First-principles data

1. tungsten disulfide, nanosheet, bilayer, 180° twist, S above a hollow site: optB88-vdW calculated energy band gap 1.41 eV
2. ordered In₀.₅Ga₀.₅Te, nanosheet, two monolayers stacked with a 180° twist, tellurium above gallium: PET-MAD-S 1.6+D3(BJ) (machine-learned potential) interlayer binding energy E_b of the two sheets 0.269 J/m²
3. GeBi₂SeTe₃, nanosheet, two monolayers stacked with a 180° twist, tellurium above selenium: LAK (remark: doubtful: the k-points may have missed a band edge, or a crossing of bands) ionization potential 4.08 eV
4. trigonal PtPdTe₂Se₂ (P3m1), superlattice period 1 + 1: PBEsol volume 21.6 Å³ per atom
5. rhombohedral ordered K₀.₅Li₀.₅Ta₀.₅Nb₀.₅O₃ (R3), superlattice period 2 + 2: r2SCAN+D3(BJ)-ATM E_f -2.82 eV atom⁻¹
6. InS, sheet, two layers, turned 180°, S over a hollow: PBE+D3(BJ) ionization potential 6.07 eV
7. B2 rubidium chloride: PET-OMAD-S (machine-learned potential) volume 29.4 Å³ per atom; vs experiment: RbCl (Fm-3m): volume 35.60 Å³/atom (diffraction)
8. TaNbC2 (P-6m2): r2SCAN calculated energy band gap 0.00 eV
9. bismuth sulfide, nanosheet, two stacked monolayers, same orientation, sulfur above deeper-lying sulfur: PBE+D3 interlayer binding energy E_b of the two sheets 0.348 J/m²
10. Pb3CdTe4 (C2/m): PBEsol volume 31.8 Å³ per atom
11. SnPbSi2CGe3 (Pmm2), 1 + 1 superlattice: r2SCAN volume 22.4 Å³ per atom
12. tetragonal TiSiGe₂ (P4̄m2), superlattice period 3 + 3: PBE ρ_calc 3.909 g cm⁻³, mean NN distance 2.461 Å, unit-cell parameter a 3.974 Å, lattice parameter c 17.85 Å, mean separation ⟨d⟩ between silicon and its 4 closest neighbors 2.430 Å, mean separation ⟨d⟩ between titanium and its 4 closest neighbors 2.537 Å
13. ordered InSe₀.₅S₀.₅, nanosheet, two monolayers stacked with a 180° twist, selenium above sulfur: PBE+D2 (remark: doubtful) ionization potential 6.17 eV
14. cubic BiAgLi₂ (F4̄3m): r2SCAN calculated energy band gap 0.00 eV
15. hexagonal MoTiN₂ (P6̄m2): PET-MAD-S 1.6 (machine-learned potential) volume 9.6 Å³ per atom
16. orthorhombic NiPdPtMn (Pmmm): PBE (remark: doubtful: it includes the strain energy of another functional's geometry) E_f -0.20 eV atom⁻¹